DFT results

With HSE06@PBE, we obtain for an ultrathin sheet of trigonal Ga2TeSe (space group P-3m1) (1L) (remark: doubtful) an ionization potential of 5.8 eV.
With GGA-PBEsol, we obtain for rhombohedral TiAl3O6 (space group R3) a density ρ of 4.120 g/cm3, a mean nearest-neighbour (NN) spacing of 1.880 angstrom, a lattice parameter a of 4.872 angstrom, a c-axis lattice parameter of 13.22 angstrom, a mean interatomic distance between aluminum and its 6 nearest neighbouring atoms of 1.928 angstrom and a mean interatomic distance between titanium and its 6 nearest neighbouring atoms of 2.040 angstrom.
With PET-OMAD-S (machine-learned potential), we obtain for a neutral Ga vacancy (site 2 of 3) in Ga5AlSb6 (space group P2) (24-atom cell, from the pure elements) a ΔEf of 2.1 eV.
Calculations on an ultrathin sheet of hexagonal WS2 (space group P6_3/mmc) (5-layer) with r2SCAN+rVV10 yield a calculated band-gap energy of 1.3 eV. When WS2 (monolayer, P63/mmc) is measured, the band gap is 2.41 eV (monolayer, 20 K, reflectance contrast spectroscopy).
With r²SCAN, we obtain for a neutral Zr vacancy in Co2ZrSi2 (space group Fmmm) (under -1% of biaxial strain in the (110) plane (on the ordered crystal's own axes), 25-atom cell, from the pure elements) (remark: doubtful: it includes the strain energy of another functional's geometry) a ΔEf of 4.5 eV.
With SevenNet-l3i5 (machine-learned potential), we obtain for cubic KNaZn2F6 (space group Fm-3m) (remark: doubtful: the cell and its end members may not have kept one structure) an alloy formation enthalpy from the Pm-3m parent compounds KZnF3 and NaZnF3 of 2.402 meV/atom.
Calculations on a neutral Hg-on-Se antisite (next to 4 Hg) in CdHg2Se3 (space group P3m1) (24-atom cell, from the pure elements) with PBE+D4 (remark: doubtful: it includes the strain energy of another functional's geometry) yield a ΔEf of 1.6 eV.
Calculations on tetragonal BaSr2PbO (space group P4/mmm) with GGA-PBEsol yield an enthalpy of formation of -1.5 eV atom⁻¹.
Calculations on rhombohedral HfZr5N8 (space group R-3m) with GGA-PBEsol yield a density ρ of 6.649 g/cm3, a mean nearest-neighbour (NN) spacing of 2.120 angstrom, a lattice parameter a of 6.421 angstrom, a c-axis lattice parameter of 15.67 angstrom, a mean interatomic distance between hafnium and its 4 nearest neighbouring atoms of 2.183 angstrom and a mean interatomic distance between zirconium and its 4 nearest neighbouring atoms of 2.156 angstrom.
With GGA-PBE, we obtain for tetragonal SrNi2Ge2(100) (space group I4/mmm) (6.3 Å thick layer) a WF of 3.7 eV.
With PET-MAD-S 1.6+D3(BJ) (machine-learned potential), we obtain for trigonal GaAlTe2 (space group P3m1) a cell volume per atom of 31 Å³ per atom.
With GGA-PBE, we obtain for the (001) surface of rock-salt PbS (space group Fm-3m) (8.8 Å film) an ionization potential of 4.1 eV. Experiment gives PbS (Fm-3m) an ionisation energy of 5 eV (photoemission threshold).
With GGA-PBEsol, we obtain for the point defect Si_{Ge}^0 (site 3 of 11) in triclinic Ge11Si (space group P1) (silicon-rich, 36 atoms/cell) a ΔEf of 0.0 eV.
Calculations on Al substituting for Pt in a sheet of PtS2 (8.33% Al) with GGA-PBE yield a WF of 6.3 eV.
With DFT-LDA, we obtain for tetragonal RuGa3 (space group P4_2/mnm) a calculated direct band gap of 0.709 eV.
Calculations on orthorhombic Fe2SeTe(100) (space group Pmmn) (7.8 Å thick layer) with GGA-PBE yield a density of electronic states g(E) within roughly 0.2 eV on either side of the Fermi level of 1.111 states/eV per atom, a spin polarization near the Fermi level of -30.57 % and a largest on-site spin moment of 1.379 μ_B.
With GGA-PBE, we obtain for the (11-20) surface of RhCo4Ni2 (space group R3m) (3.8 Å film) a calculated band-gap energy of 0.0 eV.
With GGA-PBE, we obtain for tetragonal RhNiAl2(110) (space group P4/mmm) (6.3 Å thick layer) a mean nearest-neighbour (NN) spacing of 2.504 angstrom, a vertical distance between the film's topmost and bottommost nuclei of 4.343 angstrom and a shortest interatomic distance of 2.426 angstrom.
Calculations on monoclinic LuInGaAlO6 (space group Cm) with PBE+D3 (remark: doubtful: the cell and its end members may not have kept one structure) yield an alloy formation enthalpy from the Cm parent compounds In2GaAlO6 and Lu2GaAlO6 of -2.678 meV/atom.
Calculations on Sc3Cu2AuSi3 (space group Amm2) with vdW-DF2 yield a density of electronic states g(E) within roughly 0.4 eV on either side of the Fermi level of 0.274 states/eV per atom and an alloy formation enthalpy from the P31m parent compounds ScCuSi and ScAuSi of -1.628 meV/atom.
Calculations on monoclinic As2Sb2Se3Te3 (space group Cm) with PET-OMAD-S (machine-learned potential) (remark: doubtful: it includes the strain energy of another functional's geometry) yield an enthalpy of formation of -0.1 eV atom⁻¹.
Calculations on the point defect Sn_{Sb} in trigonal Ge2Sb2Te5 (Sn doping level: 25%) with rVV10 yield a lattice parameter a of 4.333 angstrom, a c-axis lattice parameter of 17.38 angstrom, a ⟨d⟩ from the doped site to its 6 NNs of 3.193 angstrom and a relative variation of the volume per atom of -0.660 %.
Calculations on the point defect Al_{P}^0 (next to 3 Al and 1 In) in rhombohedral InAl4P3As2 (space group R3m) (relative to the pure elements, supercell of 40 atoms) with r²SCAN (remark: doubtful) yield a ΔEf of 3.8 eV.
Calculations on an ultrathin sheet of rhombohedral Sc2Te3 (space group R-3m) (1L) with PBE+D2 (remark: doubtful: it includes the strain energy of another functional's geometry) yield an enthalpy of formation of -1.1 eV atom⁻¹.